Al4CS4 (space group Cmc21, #36)
functional: DFT-HSE06
calculated E_g: 3.57 eV

Sc6MnAs2, (10-10) thin film, roughly 12 angstroms thick, using the ordered phase's crystallographic axes
functional: HSE03
calculated E_g: 0.00 eV

CoPt2Ge4(010) surface (space group C2/m, #12), 8.3 Å thick film
functional: HSE12
calculated E_g: 0.00 eV

CaScAu4(110) surface (space group P4/mmm, #123), 10.1 Å thick film
functional: r2SCAN+rVV10+SOC
calculated E_g: 0.00 eV

Li2AlBSe4 (space group C2, #5)
functional: DFT-HSE06
calculated E_g: 3.50 eV

ordered Sn0.5Ge0.5Se0.5Te0.5(11-20) surface (space group R3m, #160), 6.3 Å thick film
functional: WC
calculated E_g: 0.60 eV

ordered Ta0.5Nb0.5Pt2Al5 (space group Cmmm, #65)
functional: DFT-HSE06
calculated E_g: 0.00 eV

α-magnesium chloride (space group R-3m, #166), freestanding sheet, 1 layer thick
functional: DFT (LDA)
calculated E_g: 5.84 eV
experiment: bulk MgCl2 (R-3m): band gap = 9.2 eV

FrAg2CuTe2 (space group C2/m)
functional: DFT-PBEsol
calculated E_g: 1.50 eV

LaScAl2O6 (space group P4/mmm)
functional: DFT-r2SCAN
calculated E_g: 2.39 eV

Sr2CaI6 (space group C2/m, #12)
functional: HISS
calculated E_g: 5.12 eV

SrCaSi (space group F-43m), (110) surface, 12.9 Å film
functional: HSE12s
calculated E_g: 0.56 eV

LaVO4 (lanthanum vanadate) (space group P4/nbm, #125), (100) facet, 11.5 Å thick film
functional: DFT-HSE06
calculated E_g: 4.45 eV
experiment: bulk LaVO4 (monoclinic monazite, P21/c): band gap = 3.5 eV (powder)

HfTi2Se, (110) thin film, thickness ≈ 10 Å, indices referred to the ordered cell, V substituted for the outermost Ti
functional: PBEsol+DMFT
calculated E_g: 0.00 eV

CoC4N2H8O4 (space group C2/m, #12), freestanding sheet, 2L
functional: HISS
calculated E_g: 4.74 eV

GaAl2AsSb2(010) surface (space group Cm, #8), 4.2 Å thick film
functional: WC
calculated E_g: 1.48 eV

IrGaGe2 (space group Cmcm), (110) surface, 10.7 Å film
functional: DFT-HSE06
calculated E_g: 0.00 eV

MgTiIrGa (space group F-43m)
functional: DFT-HSE06
calculated E_g: 1.65 eV

Au8Cu (space group I4/mmm, #139)
functional: DFT-HSE06
calculated E_g: 0.00 eV

AgPbAsS3 (space group P21/c, #14)
functional: DFT-r2SCAN
calculated E_g: 1.58 eV

KCdSbCl6(11-20) surface (space group P312, #149), 10.3 Å thick film
functional: DFT-HSE06
calculated E_g: 4.37 eV

ZrCoGe (space group Pnma), (010) surface, 7.8 Å film
functional: DFT-HSE06
calculated E_g: 0.00 eV

Mn3Ge (space group P63/mmc, #194)
functional: HISS
calculated E_g: 0.00 eV
experiment: Mn3Ge (phase not stated): band gap = 0 eV (a metal, no gap)

K2CdSiTe4(100) surface (space group I-42m, #121), 12.7 Å thick film
functional: EV93
calculated E_g: 1.65 eV